PET-OMAD-S (machine-learned potential) run on hexagonal Zr3ReAl3Si2 (space group P-62m), +2% strain applied along the [0001] axis finished: average volume per atom = 17.1 Å³/atom
GW (G0W0 from PBEsol) run on triclinic ordered Ta1.5Nb0.5O5 (space group P1), +3% uniaxial deformation along [100], cell otherwise fixed finished: theoretical bandgap energy = 4.32 eV
rSCAN run on tetragonal Fe3N2 (space group I4/mmm), non-spin-polarized finished: theoretical bandgap energy = 0.00 eV
MACE-MPA-0 (machine-learned potential) run on orthorhombic Zr3Hf2TiGe2P (space group Ama2) finished: aggregate shear-wave velocity V_S = 3.067 km s⁻¹, Debye temperature from elastic constants = 384.7 K
LDA run on cubic GeTe (space group Fm-3m), at 4 GPa finished: average volume per atom = 24.0 Å³/atom; vs lab value: GeTe (Fm-3m) at ambient pressure: volume = 27.16 Å³/atom (diffraction)
HSE06 run on In6P3NSb2 (space group P3m1) (remark: doubtful: it includes the strain energy of another functional's geometry) finished: enthalpy of formation = -0.04 eV per atom
HSE06 run on monoclinic AlVNb2O8 (space group Cm), moments aligned ferromagnetically finished: total magnetic moment per atom = 0.17 μ_B/atom
MACE-MPA-0 (machine-learned potential) run on SrCaO2 (space group P-3m1), P-3m1 order with 38% unlike pairs finished: energy relative to the P-3m1 ordering with 25% unlike pairs = 0.236 meV atom⁻¹
r2SCAN run on tetragonal Mn2CoInN (space group P4/mmm), +2% (001) biaxial strain, out-of-plane dimension fixed finished: density of states within about 0.2 eV of the Fermi energy = 0.586 states/eV per atom, spin polarisation near the Fermi level = -65.31 %, maximum spin magnetic moment on a single atom = 3.094 μB
HSE06 run on tetragonal perovskite KNbO3, +1.8% shear, axes [110] and [001] finished: mean nearest-neighbour distance = 2.048 Å, shortest O–X distance (X in the first shell) = 1.827 Å, longest center-to-vertex distance in the O coordination polyhedron = 2.065 Å
r2SCAN run on La6Mn2InGaS14 (space group P3), spins alternating (0001) planes finished: average volume per atom = 23.5 Å³/atom
PBEsol+DMFT run on orthorhombic FePtNi3 (space group Cmcm) finished: theoretical bandgap energy = 0.00 eV